First-principles data

Crystal	Space group	Theory	Result	measured
cubic elpasolite Rb2KCrF6	-	DFT-PBE	unit-cell edge length a 8.965 angstrom; calculated density 3.467 g cm⁻³; nearest-neighbor distance averaged over all atoms 2.246 angstrom; minimum nearest-neighbour distance 1.934 angstrom	a = 8.817 Å (diffraction)
trigonal SnO2	P3_221	SevenNet-l3i5 (machine-learned potential)	ΔH_f -1.3 eV/atom	SnO2 (tetragonal, P42/mnm): formation enthalpy = -577.6 kJ/mol (298.15 K)